Calculated properties

formula	space group	system	method	remark	result	measured
Ga2AlPAs2	P3m1	(11-20) facet, 4.0 Å thick film	DFT-PBEsol	-	mean nearest-neighbour distance 2.349 Å; geometric slab thickness excluding atomic radii 2.555 Å; separation of the closest pair of atoms 2.296 Å	-
Li2AgSn2	I41/amd	(001) facet, 19.8 Å thick film	DFT-PBE	doubtful: it includes the strain energy of another functional's geometry	surface energy γ 1.04 J/m2	-
BiSbSeTe2	R3m	sheet, 2 layers	revPBE+D3(BJ)	doubtful	electron affinity (EA) 4.23 eV	-
Sn3SbAs2	Immm	-	PBEsol+D3	doubtful: it includes the strain energy of another functional's geometry	formation energy -0.05 eV atom⁻¹	-
ordered MoS0.25Se1.75	P3m1	substitutional niobium impurity at the molybdenum site (site 4 of 4), doped with 25% niobium	DFT (LDA)	-	calculated ε(lowest unoccupied) − ε(highest occupied) 0.000 eV	-
Ti3CN2	P-3m1	substitutional boron impurity at the nitrogen site, doped with 25% boron	revPBE	-	DOS near EF (about ±0.4 eV) 0.362 states/eV per atom	-
HfSnS4	C2/m	isolated sheet, layer count 1	PBE+D3(BJ)	-	mean nearest-neighbour distance 2.554 Å; thickness d from the bottommost to the topmost atom 2.944 Å; lattice constant a 3.630 Å; unit-cell parameter b 6.365 Å	-
SiCO4	C2221	(110) facet, 13.3 Å thick film	PBE0@PBE	-	calculated VBM–CBM gap 5.95 eV	-
rocksalt ZrN	-	-	DFT-PBEsol	-	DOS near EF (about ±0.2 eV) 0.323 states/eV per atom; average vF 10.44 10⁵ m/s	-
TiNbAlC	P-3m1	Hf substituting for Nb, 1 in 8	DFT-PBEsol	-	DOS near EF (about ±0.4 eV) 0.346 states/eV per atom	-
Ga2InAsSb2	P3m1	-	DFT-PBEsol	-	lattice constant a 4.315 Å; unit cell dimension c 10.63 Å; ρ 5.548 g cm⁻³; mean nearest-neighbour distance 2.617 Å; separation of the closest pair of atoms 2.585 Å	-
MgZnO2	Pmc21	(010) surface, 16.8 Å film	DFT-PBEsol	-	ionization energy 5.16 eV	-
NaSi2	P4132	-	DFT-PBEsol	-	formation energy 0.11 eV atom⁻¹	-
orthorhombic RuB2	-	(100) facet, 4.3 Å thick film	optB88-vdW	-	DOS near EF (about ±0.2 eV) 0.440 states/eV per atom	-
ordered Al0.3In0.5Ga0.2As0.4Sb0.6	Pm	-	DFT-PBEsol	-	atomic volume 29.2 Å3/atom	-
Ti2TaRu3	Cmmm	-	PET-OMAD-S (machine-learned potential)	-	formation energy -0.61 eV atom⁻¹	-
rutile-type MgF2	-	(100) facet, 11.7 Å thick film	DFT-PBE	-	mean nearest-neighbour distance 1.977 Å; geometric slab thickness excluding atomic radii 11.39 Å; separation of the closest pair of atoms 1.918 Å	-
CrMn2Te3	P-1	substitutional lithium impurity at the chromium site, 1/4 substitution	DFT-PBEsol	-	substitutional energy -1.87 eV	-
ordered SnS0.5Se0.5	R-3m	(11-20) facet, 8.3 Å thick film	DFT-PBE	-	calculated direct gap Eg,dir 0.850 eV	-
Sc3C2F	P-3m1	-	DFT-PBEsol	-	lattice constant a 3.300 Å; unit cell dimension c 8.168 Å; ρ 3.835 g cm⁻³; mean nearest-neighbour distance 2.261 Å; separation of the closest pair of atoms 2.172 Å	-
BaFe2P2O8	P-1	(100) facet, 12.1 Å thick film	DFT-PBE	-	maximum atom-resolved spin moment 3.608 Bohr magnetons	-
Au3Ag5	P-6m2	-	DFT (r2SCAN)	-	DOS near EF (about ±0.4 eV) 0.285 states/eV per atom	-
Si4N4SeO	Cm	-	HSE06@PBE	-	calculated largest Eg near the Fermi energy 5.389 eV; calculated ε(lowest unoccupied) − ε(highest occupied) 5.389 eV	-
Ag3Br2I	I4/mmm	-	DFT-PBEsol	-	bulk modulus B 50 GPa	-
NbWSe4	P-6m2	neutral Nb vacancy, 24-atom cell	r2SCAN+D3(BJ)	-	mean outward NN displacement Δr around the defect 0.029 Å; maximum change in position of a host atom 0.082 Å	-
1T-PtSe2	P-3m1	isolated sheet, layer count 1	PBE+D3(BJ)	-	ionization energy 5.65 eV	-
ordered AgGa0.5Al0.5Se2	I-4	neutral silver-site vacancy (site 2 of 2), 32-atom supercell	DFT-PBEsol	-	mean outward NN displacement Δr around the defect -0.196 Å; maximum change in position of a host atom 0.218 Å	-
PbFCl-type BaHCl	-	(100) facet, 8.7 Å thick film	DFT-PBEsol	-	ionization energy 4.80 eV	-
TiMo3S4Se4	Pmm2	neutral molybdenum on the selenium site (next to 2 Mo and 1 Ti), 24-site supercell, all Δμ = 0 relative to the elemental phases	rev-vdW-DF2	-	defect formation energy 3.11 eV	-
rutile HfO2	-	-	DFT (r2SCAN)	-	calculated direct gap Eg,dir 4.621 eV	HfO2 (monoclinic, P21/c): smallest direct gap 5.61 eV (powder, 300 K, diffuse reflectance)
ordered Ta0.5Nb0.5S2	P-6m2	-	rVV10	-	lattice constant a 3.368 Å; unit cell dimension c 12.09 Å	-
InAlNSb	P3m1	(11-20) surface, 7.8 Å film	PET-OMAD-S (machine-learned potential)	-	surface energy γ 0.19 J/m2	-